First-principles data

1. Ta3N5 in Cmcm: r²SCAN cell volume per atom 12.8 Å3/atom; vs observed: volume 12.73 Å³/atom (diffraction)
2. ordered Rb0.5K0.5H in R-3m: r²SCAN cell volume per atom 24.8 Å3/atom